formula, symmetry, case, expt., functional, remark, result
RhAs3, "Im-3, #204", -, -, r2SCAN, -, E_form -0.50 eV per atom
YPtSb, F-43m, -, band gap 0.16 eV (high-temperature resistivity), vdW-DF-cx, -, computed min. direct gap 0.26 eV
ErSi, Cmcm, -, "a = 4.195, b = 10.353, c = 3.779 Å (diffraction, on the paper's own axes)", HSEsol, -, unit-cell parameter a 4.188 Å; lattice parameter b 10.334 Å; lattice parameter c 3.750 Å
perovskite YTiO3, "Pnma, #62", -, "ordered moment 0.753 μB (for Ti, 2 K, neutron powder diffraction)", revTPSS, -, spin moment per Ti atom 0.62 Bohr magnetons
CaZn2, "Imma, #74", -, formation enthalpy -22.5 kcal/mol (298 K), vdW-DF-cx, -, E_form -0.31 eV per atom
omeiite (OsAs2), "Pnnm, #58", -, "volume 16.66 Å³/atom (298 K, diffraction)", r2SCAN, -, volume 17.1 Å^3/atom
TiNiSb, "F-43m, #216", -, -, vdW-DF-cx, -, magnetization M 0.00 μB per atom
zircon ErVO4, -, -, -, r2SCAN0, 4f levels left out, computed band gap 5.68 eV
CaMn2O4, "Pbcm, #57", -, "a = 3.155, b = 9.988, c = 9.677 Å (293 K, diffraction, on the paper's own axes)", RPBE, -, unit-cell parameter a 3.332 Å; lattice parameter b 10.293 Å; lattice parameter c 9.775 Å
beta-HfB2O5, -, -, -, B3LYP, -, isotropic shear modulus 141 GPa; polycrystalline elastic modulus E 351 GPa; Poisson's ratio (polycrystalline average) 0.245; C11 407 GPa; C12 138 GPa; C13 102 GPa
TlHgCl3, "Pnma, #62", structure relaxed with r2SCAN+rVV10, "band gap 2.74 eV (single crystal, 292 K, optical absorption edge)", "G₀W₀@r2SCAN, plus r2SCAN's shift by spin-orbit coupling", -, computed band gap 4.31 eV
diopside (CaMgSi2O6), C2/c, -, "bulk modulus 104.1 GPa (monoclinic clinopyroxene, single crystal, 300 K, single-crystal XRD in diamond anvil cell)", "SCAN, Reuss's bound, as under hydrostatic pressure", -, compression modulus 113 GPa
GaF3, R-3c, -, "volume 11.77 Å³/atom (293 K, diffraction)", "PET-OMATPES (a learned potential that was trained on r2SCAN), at its own relaxed structure and not DFT's", -, volume 11.5 Å^3/atom
wulfenite (PbMoO4), I41/a, -, volume 14.88 Å³/atom (diffraction), rev-vdW-DF2, -, volume 15.1 Å^3/atom
Li2WO3(TeO3), "P21/c, #14", r2SCAN-optimized structure, -, HISS, -, computed band gap 5.55 eV
xenotime TbPO4, -, -, -, HSE06, the highest of several in any direction, LO phonon frequency at Γ 1200 cm-1
LiNb3O8, "P21/c, #14", -, -, r2SCAN, "of the electrons alone, at long wavelengths", refraction index 2.27; birefringence Δn 0.105
Ba2YCu4O8, Cmmm, -, -, optB86b-vdW, -, spin moment per Cu atom 0.00 Bohr magnetons
Mo2BC, "Cmcm, #63", -, -, HSEsol, -, compression modulus 370 GPa
kagome-staircase Ni3V2O8, -, -, -, r2SCAN+D3, -, isotropic shear modulus 72.5 GPa; polycrystalline elastic modulus E 188 GPa; Poisson's ratio (polycrystalline average) 0.294; C11 242 GPa; C12 104 GPa; C13 101 GPa
ZnSe, -, r2SCAN-optimized structure, band gap 2.67 eV (zincblende), HISS, -, computed band gap 2.86 eV
BaFe2Se3, Pnma, -, -, optB88-vdW, in its own antiferromagnetic order, magnetization M 0.00 μB per atom
Ca2CuO3, "Immm, #71", -, -, r2SCAN0, -, isotropic shear modulus 75.6 GPa; polycrystalline elastic modulus E 190 GPa; Poisson's ratio (polycrystalline average) 0.259; C11 204 GPa; C12 40.2 GPa; C13 47.4 GPa
zinc blende CdS, "F-43m, #216", -, "a = 5.825 Å (cubic, 300 K)", PBE+D3, -, unit-cell parameter a 5.853 Å